Within DFT (PBEsol), Ba2PbTiO6 (Fm-3m) is found to have a lowest optical-branch frequency at the BZ center (negative for an imaginary mode) of 49.48 cm⁻¹, an average high-frequency dielectric constant of 6.140, a n∞ (orientational average) of 2.478 and an optical birefringence (extraordinary minus ordinary) of 0.000.

Within DFT (PBEsol), ordered Si2.5Ge0.5N4 (Cc) (+4.5% shear strain between [001] and [010]) is found to have a CBM effective mass of 0.51 m0.

Within rVV10, HfSi3C2Ge2 (P3m1) is found to have a density of 5.756 g/cm^3, an average nearest-neighbor distance ⟨dNN⟩ of 2.133 Å, a length of lattice vector a of 3.244 Å, a lattice constant c of 13.68 Å and an average Hf-site bond length (first coordination sphere) of 2.246 Å.

Within DFT (PBE), TaBi2VO10 (Amm2) (on the lattice of TaNb2VO10) is found to have a computed band gap of 0.2 eV.

When ZrCoBi (F-43m) is measured, a = 6.174 Å (polycrystal, X-ray diffraction). Within r2SCAN meta-GGA, half-Heusler ZrCoBi is found to have a length of lattice vector a of 6.185 Å, a density of 10.08 g/cm^3, an average nearest-neighbor distance ⟨dNN⟩ of 2.678 Å, a shortest Bi–neighbor distance in the first coordination shell of 2.678 Å and a longest Bi bond length in the first coordination shell of 2.678 Å.

CdAlInTe4 (I-4) (at 2 GPa) was studied in PET-OMat-S+D3(BJ) (machine-learned potential), where its cell volume per atom equals 31 Å³ per atom.

SnTiMoSe6 (Cm) was studied in LAK (remark: doubtful), where its D(E) averaged from about 0.2 eV below to about 0.2 eV above EF equals 0.418 states/eV per atom.

Within AM05, Rb2MnF6 (rubidium hexafluoromanganate(IV)) (Fm-3m) (-1.6% biaxial strain in the (111) plane) is found to have a magnetization M of 0.3 μB/atom.

WSi2 (tungsten disilicide) (Fm-3m) was studied in WC (remark: doubtful), where its mean Fermi velocity ⟨vF⟩ equals 4.762 10⁵ m/s.

Within LAK, KScTi2O6 (Amm2) is found to have a CBM effective mass of 4.05 m0.

SnPtS3Se (P3m1) (-1.6% biaxial strain in the (0001) plane) was studied in PBE+D3(BJ), where its length of lattice vector a equals 3.589 Å, its lattice constant c equals 11.23 Å, its density equals 6.480 g/cm^3, its average nearest-neighbor distance ⟨dNN⟩ equals 2.497 Å, its shortest S–neighbor distance in the first coordination shell equals 2.396 Å and its longest S bond length in the first coordination shell equals 2.567 Å.

Nd2O2S (neodymium oxysulfide) (P-3m1) was studied in r2SCAN meta-GGA, where its magnetization M equals 1.2 μB/atom.

Hg7SeSTe5 (Cm) (-0.75% biaxial strain in the (001) plane) was studied in PET-OMAD-S (machine-learned potential), where its strain-induced change in total energy equals 0.719 meV per atom and its average of the two in-plane principal stresses (tension taken as positive) equals -0.490 GPa.

Within DFT (PBEsol), Sc2O3 (scandia) (R3m) (+2.4% uniaxial strain along [11-20], other dimensions held) (remark: doubtful) is found to have a CBM effective mass of 0.90 m0.

Pb2O3 (P21/c) (+3.6% uniaxial strain along [100], other dimensions held) was studied in DFT (PBE), where its direction-averaged hole mass mh (harmonic mean) equals 2.436 m0, its strain-induced change in total energy equals 8.599 meV per atom and its applied uniaxial stress (σ > 0 for tension) equals 4.413 GPa.

SrMg2Bi2 (P-3m1) was studied in DFT (PBEsol), where its cell volume per atom equals 31 Å³ per atom.

Na2Ge2Cl3Br3 (P-4m2) was studied in DFT (PBEsol) (remark: doubtful: the gap is so narrow that the bands may be inverted), where its direction-averaged hole mass mh (harmonic mean) equals 0.021 m0.

Ga3P2As (P3m1) was studied in DFT (PBEsol), where its lowest optical-branch frequency at the BZ center (negative for an imaginary mode) equals 60.22 cm⁻¹.

Within DFT (PBE), Ba2ZrNbO6 (P4/mmm) is found to have a D(E) averaged from about 0.2 eV below to about 0.2 eV above EF of 0.264 states/eV per atom.

Within DFT (PBE), ZrMoP (P-62m) (-0.8% biaxial strain in the (0001) plane) (remark: doubtful: it includes the strain energy of another functional's geometry) is found to have a strain-induced change in total energy of 8.965 meV per atom.

In experiments on Mg2Si (Fm-3m), the volume is 21.34 Å³/atom (diffraction). Within TPSS, antifluorite magnesium silicide is found to have a cell volume per atom of 21 Å³ per atom.

Within DFT (PBEsol), TiBiSc2O6 (R3) is found to have a maximum local spin moment of 0.216 μB.

VSnS4 (P2/m) (-0.75% biaxial strain in the (100) plane) was studied in PBE+D3(BJ) (remark: not the ground state), where its magnetization M equals 0.0 μB/atom.

As measured, SrRuO3 (Pnma) has a Poisson's ratio of 0.343 (polycrystal, 97% dense, ultrasonic pulse-echo), a longitudinal speed of sound of 6.312 km/s (polycrystal, 295 K, experimental column of Table IV), a transverse speed of sound of 3.083 km/s (polycrystal, 295 K, experimental column of Table IV) and a Debye temperature of 413 K (polycrystal, calorimetric, T^3 term of the low-temperature specific heat). Within DFT (PBEsol), cubic SrRuO3 (Pm-3m) is found to have a Poisson's ratio (Hill) of 0.309, a vL (polycrystal) of 6.625 km/s, a vt (polycrystal) of 3.483 km/s and a Debye temperature ΘD from the average sound velocity of 507.1 K.

ScTaPtZn (P4mm) was studied in DFT (PBEsol), where its ΔEf equals -0.4 eV/atom.

ZrPtS2Se2 (C2/m) (-0.5% biaxial strain in the (100) plane) was studied in CHGNet 0.3.0+D3(BJ) (machine-learned potential), where its cell volume per atom equals 20 Å³ per atom.

Within PBE+D3, ordered InTe0.25Se0.25S0.5 (P3m1) (remark: doubtful: the gap is so narrow that the bands may be inverted) is found to have a direction-averaged hole mass mh (harmonic mean) of 0.329 m0.

Within AM05, Ti4HfCN4 (R3m) (remark: doubtful: it includes the strain energy of another functional's geometry) is found to have a ΔEf of -1.8 eV/atom.

Within DFT-LDA, NiAs-type MnSe (P63/mmc) is found to have a lowest optical-branch frequency at the BZ center (negative for an imaginary mode) of 111.9 cm⁻¹.

A two-dimensional crystal of NiIBr (+2% biaxial strain in its plane) was studied in r2SCAN meta-GGA (remark: doubtful), where its electron affinity equals 4.4 eV.

C14 ZrCr2 was studied in r2SCAN meta-GGA, where its D(E) averaged from about 0.4 eV below to about 0.4 eV above EF equals 0.849 states/eV per atom.

ordered Ge2.5Si0.5N4 (I-4) was studied in DFT (PBEsol), where its computed band gap equals 2.2 eV.